The (010) facet of Al$_2$CoNi$_2$Ti (space group Cmmm, orthorhombic) (film 6.2 angstroms in thickness) was studied in optPBE-vdW, where its theoretical E$_{gap}$ equals 0.0 eV.
ordered Sn$_{0.8}$Ge$_{0.2}$Te (space group I4, tetragonal) was studied in WC (remark: doubtful: it includes the strain energy of another functional's geometry), where its ΔE$_f$ equals -0.2 eV per atom.
Within HSE, the (101) facet of AgNiPt$_4$ (space group P4/mmm, tetragonal) (film 8.0 angstroms in thickness) (remark: doubtful: it includes the strain energy of another functional's geometry) is found to have a surface formation energy of 1.6 J m⁻².
Within r²SCAN+D3(BJ)-ATM, Ir substituting for Ge (site 2 of 2) in 4H-Ge (space group P63/mmc) (1 in 32) (remark: doubtful) is found to have a net spin magnetic moment per cell of 0.222 μB and a max. atomic spin moment m$_s$ of 0.045 μB.
The (111) surface of Ti3Ga (space group Pm-3m) (9.2 Å film) was studied in HISS, where its average DOS within approximately ±0.2 eV of the Fermi level equals 0.768 states/eV per atom.
CaIrSn (space group P$\bar{6}$2m, hexagonal) was studied in MACE-MPA-0 (machine-learned potential), where its Hill shear modulus equals 32.36 GPa, its E$_{VRH}$ equals 85.66 GPa, its elastic stiffness c11 equals 118.2 GPa, its elastic stiffness c12 equals 66.66 GPa, its elastic stiffness c13 equals 60.45 GPa and its elastic stiffness c33 equals 116.5 GPa.
As$_3$P$_2$SbY$_6$ (space group C2/m, monoclinic) was studied in r²SCAN-L (remark: doubtful: it includes the strain energy of another functional's geometry), where its ΔE$_f$ equals -1.7 eV per atom.
Within HSE, a neutral Co vacancy (next to 6 Al, 6 Co and 2 Ge) in Co4Al3Ge (space group Pmmm) (32-atom cell, from the pure elements) (remark: doubtful: it includes the strain energy of another functional's geometry) is found to have a formation energy of 1.1 eV.
The (100) surface of W8Cr (space group I4/mmm) (9.4 Å film) was studied in r²SCAN+rVV10, where its work function equals 4.4 eV.
Within r²SCAN+SOC, Ti substituting for Sc (site 2 of 2) in Sc3AlN4 (space group Pmmm) (1 in 12) is found to have a theoretical largest energy gap near the Fermi level of 0.563 eV and a theoretical E$_{LUMO}$ − E$_{HOMO}$ of 0.000 eV.
The (110) facet of CoFe$_3$Mn (space group Imm2, orthorhombic) (film 4.0 angstroms in thickness) was studied in HSE (remark: doubtful), where its work function equals 4.7 eV.
Cd$_7$Se$_8$Y (space group Fmm2, orthorhombic) (pair in the close arrangement) was studied in GGA-PBEsol, where its average DOS within approximately ±0.4 eV of the Fermi level equals 0.141 states/eV per atom.
Within r²SCAN, the (110) facet of Au$_3$Cu$_2$ (space group I4/mmm, tetragonal) (film 4.0 angstroms in thickness) (remark: doubtful) is found to have an average DOS within approximately ±0.2 eV of the Fermi level of 0.293 states/eV per atom.
Within GGA-PBEsol, YCu2Si2 (space group Fmmm) is found to have an average volume per atom of 15 Å³ per atom.
Within SevenNet-0 (machine-learned potential), RhCoRu2Ni2 (space group Cm) is found to have a K$_0$ of 235 GPa.
Within SCAN+rVV10, an ultrathin sheet of GaHgITe (remark: doubtful) is found to have an ionisation energy of 5.7 eV.
The (11$\bar{2}$0) facet of hexagonal gadolinium(III) oxide (film 7.4 angstroms in thickness) was studied in EV93, where its max. atomic spin moment m$_s$ equals 6.749 μB.
Within GGA-PBEsol, the (100) facet of ordered Ba$_{0.5}$Ca$_{0.5}$Te$_2$ (space group P4/nbm, tetragonal) (film 6.9 angstroms in thickness) is found to have an ionisation energy of 5.0 eV.
Hf2RhAl3 (space group R-3m) was studied in HSE, where its ΔE$_f$ equals -0.8 eV per atom.
O$_7$SSn$_4$ (space group R3, rhombohedral) was studied in r²SCAN, where its threshold energy for strong absorption (10 per micrometer) equals 3.293 eV, its reflectance at 589 nm equals 18.14 %, its optical constant n at 589 nm equals 2.462, its optical constant n at 193 nm equals 2.101 and its extinction coefficient at 193 nm equals 0.903.
The (10$\bar{1}$0) facet of hexagonal cadmium(II) telluride (film 15.8 angstroms in thickness) was studied in r²SCAN+rVV10, where its electron affinity equals 4.0 eV. Experimentally, CdTe (F-43m) has an electron affinity of 4.28 eV.
ordered In$_{0.25}$Al$_{0.375}$Ga$_{0.375}$Te$_{0.5}$S$_{0.5}$ (space group Cm, monoclinic) was studied in LC-ωPBE+SOC (remark: doubtful: it includes the strain energy of another functional's geometry), where its energy of mixing ΔE$_{mix}$ (reference states: InGa$_3$Te$_2$S$_2$ and InAl$_3$Te$_2$S$_2$, both in space group P3m1) equals -9.089 meV atom⁻¹.
Within HSE, the (010) facet of MgO$_4$SnZn$_2$ (space group Cm, monoclinic) (film 5.0 angstroms in thickness) is found to have an electron affinity of 2.2 eV.
The (100) surface of NiAsS (space group Pca21) (11.2 Å film) was studied in DFT-LDA (remark: doubtful: it includes the strain energy of another functional's geometry), where its surface formation energy equals 0.8 J m⁻².
Within WC, the (010) surface of Fe3CoNi6 (space group P21/m) (8.0 Å film) is found to have a work function of 4.8 eV.
Within r²SCAN-L, TaRh2 (space group Pnma) is found to have a theoretical E$_{gap}$ of 0.0 eV.
Within r²SCAN, Nb substituting for Zr (site 1 of 4) in Zr5Te6 (space group P-3m1) (1 in 15) is found to have an average DOS within approximately ±0.4 eV of the Fermi level of 0.599 states/eV per atom.
Within r²SCAN+D4, a neutral P-on-Zn antisite (P$_{Zn}$) in AcN$_4$PZn$_2$ (space group I$\bar{4}$2m, tetragonal) (32-atom simulation cell, with respect to the elemental phases) is found to have a formation energy of 2.5 eV.
V2RhPt3 (space group Pmm2) was studied in HSE, where its average DOS within approximately ±0.2 eV of the Fermi level equals 0.555 states/eV per atom.
Within GGA-PBEsol, the (110) surface of CrMn2Si (space group P4/mmm) (3.9 Å film) (remark: doubtful) is found to have a surface formation energy of 2.4 J m⁻².
Within PET-OMat-S (machine-learned potential), the (11$\bar{2}$0) facet of Al$_2$NiSr (space group R3m, rhombohedral) (film 4.2 angstroms in thickness) is found to have a surface formation energy of 0.9 J m⁻².
The (10$\bar{1}$0) facet of GaMg$_2$ (space group R32, rhombohedral) (film 9.2 angstroms in thickness) was studied in HSE (remark: doubtful: it includes the strain energy of another functional's geometry), where its surface formation energy equals 0.7 J m⁻².